r2SCAN gives rock-salt NpSe a mean atomic volume of 25.1 Å³/atom. MACE-MPA-0 (machine-learned potential) predicts that TiMn2Ga in P4/mmm has a mean atomic volume of 13.4 Å³/atom. MACE-MPA-0 (machine-learned potential) predicts that LiHTe in Pmc2_1, no. 26 (+2.25% equibiaxial strain in (100)) has a mean atomic volume of 23.8 Å³/atom. PBEsol gives silver oxide (AgO) in P2_1/c, no. 14 a mean atomic volume of 13.3 Å³/atom. Experimentally, it has a volume of 13.33 Å³/atom (diffraction). HSE06 gives Ta3Mo5 in Imm2 a mean atomic volume of 16.3 Å³/atom. PBEsol gives CaSnAs2O8 in C2/m a mean atomic volume of 13.6 Å³/atom. PBEsol gives Cd3Zn3S2Se4 in Pm, no. 6 (+1.6% equibiaxial strain in (001)) a mean atomic volume of 24.5 Å³/atom. PET-OMAD-S+D3(BJ) (machine-learned potential) predicts that Sr2OTe in P4/nmm (at 2 GPa) has a mean atomic volume of 24.2 Å³/atom. r2SCAN+rVV10 predicts that tin selenide (Sn5Se7) in P-3m1, no. 164 has a mean atomic volume of 26.2 Å³/atom. HSE06 gives Pb5CdSe3Te3 in P3m1, no. 156 a mean atomic volume of 30.6 Å³/atom. r2SCAN gives the Mg-Ag-Ga compound Mg5Ag6Ga in Immm, no. 71 a mean atomic volume of 17.7 Å³/atom. r2SCAN predicts that the Co-Ag compound Co4Ag3 in R-3m, no. 166 (+0.75% strain applied along the [11-20] axis) has a mean atomic volume of 13.7 Å³/atom. PET-MAD-S 1.6 (machine-learned potential) predicts that In6P3BiSb2 in P3m1, no. 156 has a mean atomic volume of 30.6 Å³/atom. rev-vdW-DF2 predicts that H3PO4 in Cm has a mean atomic volume of 9.2 Å³/atom. In experiments on H3PO4 (P212121), the volume is 8.80 Å³/atom (293 K, diffraction). PBEsol gives the Sc-Zr-Ti compound Sc6ZrTi in Pmm2, no. 25 a mean atomic volume of 22.4 Å³/atom. PET-OMAD-S (machine-learned potential) predicts that Ga3AlBSb5 in R3m has a mean atomic volume of 26.4 Å³/atom. PBE0 predicts that rubidium magnesium zinc arsenide (RbMg2Zn2As3) in P-4m2, no. 115 has a mean atomic volume of 24.1 Å³/atom. r2SCAN+D3(BJ) predicts that C3H4I2O2 in P2_1/c, no. 14 (under an applied pressure of 1.5 GPa) has a mean atomic volume of 14.6 Å³/atom. In the lab, C3H4I2O2 (P21/c) at ambient pressure shows a volume of 16.35 Å³/atom (130 K, diffraction). HSE06 gives CdHg2S2Se in Cmc2_1, no. 36 (under an applied pressure of 1.5 GPa) a mean atomic volume of 26.4 Å³/atom. PBEsol predicts that bismuth aluminum oxide (BiAlO3) in P2_1/m, no. 11 has a mean atomic volume of 13.0 Å³/atom. PBEsol gives Al4SnSiTe2 in I-4, no. 82 (+1% equibiaxial strain in (001)) a mean atomic volume of 28.3 Å³/atom. CHGNet 0.3.0 (machine-learned potential) predicts that Y3RhAgPdGa3 in P-6, no. 174 (-1.5% strain applied along the [11-20] axis) has a mean atomic volume of 20.4 Å³/atom. mBEEF predicts that NiAs-type AlAs (-1% equibiaxial strain in (0001)) has a mean atomic volume of 17.5 Å³/atom. As measured, unstrained AlAs (F-43m) has a volume of 22.67 Å³/atom (diffraction). LDA+SOC predicts that the La-Pd-Ga-Al compound La2Pd4GaAl3 in P-4m2, no. 115 (-1.2% strain applied along the [001] axis) has a mean atomic volume of 18.6 Å³/atom. PBE predicts that samarium chromium germanide (Sm3Cr4Ge4) in Immm, no. 71 has a mean atomic volume of 20.2 Å³/atom. PET-OMAD-S (machine-learned potential) predicts that lead nickel bismuth fluoride (PbNiBiF) in P4/nmm, no. 129 (-0.75% strain applied along the [001] axis) has a mean atomic volume of 20.1 Å³/atom. r2SCAN predicts that AlRu2MoN4 in P3m1 has a mean atomic volume of 10.4 Å³/atom. HSE06+D3(BJ) predicts that TiWS2Se2 in P-3m1, no. 164 (+0.5% equibiaxial strain in (0001)) has a mean atomic volume of 18.7 Å³/atom. PBEsol predicts that the Fe-Co-Pt-Ni compound Fe3CoPt2Ni2 in Pmmm, no. 47 (+1.5% strain applied along the [100] axis) has a mean atomic volume of 12.1 Å³/atom. HSE06 predicts that SiGe in P4_122, no. 91 has a mean atomic volume of 21.3 Å³/atom. LDA predicts that strontium titanium oxide (SrTiO3) in P4mm, no. 99 (remark: doubtful) has a mean atomic volume of 11.5 Å³/atom. In experiments on SrTiO3 (Pm-3m), the volume is 11.91 Å³/atom (diffraction). PBEsol predicts that magnesium cadmium zinc sulfide (Mg3CdZn2S6) in Cm, no. 8 has a mean atomic volume of 21.8 Å³/atom.